DFT results

crystal	symmetry	system	method	remark	average volume per atom [Å³ per atom]	experiment
Ni2 Sc7 Te2	Imm2, #44	uniaxial strain ε = +1.5% along [100]	r2SCAN	-	22	-
Al5 Ni4 Pt1	P4/m, #83	-	EAM (force field)	doubtful: it relaxed to a cell whose proportions differ from the given one's by over 8%	14	-
Gd3Ga5O12 (gadolinium gallium garnet)	Ia-3d, #230	-	r2SCAN	-	12	volume = 11.87 Å³/atom (diffraction)
TaNbTe8	P422	-	PET-OMat-S (machine-learned potential)	-	30	-
As1 Ca1 Li2 P1	Fmm2, #42	atomic ordering with I4mm symmetry	PBEsol	doubtful: it relaxed to a cell whose proportions differ from the given one's by over 8%	18	-
Ga3 Mg2 Ni2	C2/m, #12	-	r2SCAN	-	15	-
In5N2Sb3	Imm2	at 1 GPa	PBEsol	-	23	-
Cd2 S1 Se3 Zn2	R3m, #160	-	PET-OMAD-S (machine-learned potential)	-	24	-
NbMo2Se4Te2	P-6m2	-	SCAN+rVV10	-	23	-
C28H26Ge2	P-1	-	rVV10	-	10	-
L12 CrPd3	-	-	PBEsol	-	14	-
Nb3 Ru5 Ti2	P4/mmm, #123	P = 2.5 GPa	PBEsol	-	15	-
Ca2CdAsBi	Cmc21	-	MACE-MPA-0 (machine-learned potential)	-	28	-
H2 S1 Sr2	P-3m1, #164	-	PET-MAD-S 1.6 (machine-learned potential)	-	21	-
Li4Zn3	R-3m	started as R-3m	WC	-	14	-
As2 Cu1 Sb1	I-42d, #122	(001) biaxial strain, ε = -3%	PBEsol	-	23	-
C10H10Br2O2	Cc	-	PET-OMAD-S+D3(BJ) (machine-learned potential)	-	11	volume = 11.84 Å³/atom (295 K, diffraction)
Cs2PdNiH6	P-3m1	-	r2SCAN	-	17	-
Cs1 Er1 S2	R-3m, #166	-	Hartree-Fock	-	32	-
PdPt5	C2/m	-2.25% uniaxial strain along [010]	PBEsol	-	15	-
Hg1 Pb4 S5	I4, #79	-	PET-OMAD-S (machine-learned potential)	-	25	-
HfZrB4	P6/mmm	-1% biaxial strain in the (10-10) plane	PBEsol	-	10	-
MgGeP2	I-42d	at 1.5 GPa	r2SCAN	-	22	-
La8 S3 Sb2 Se1 Y2	C2/m, #12	-	r2SCAN	-	31	-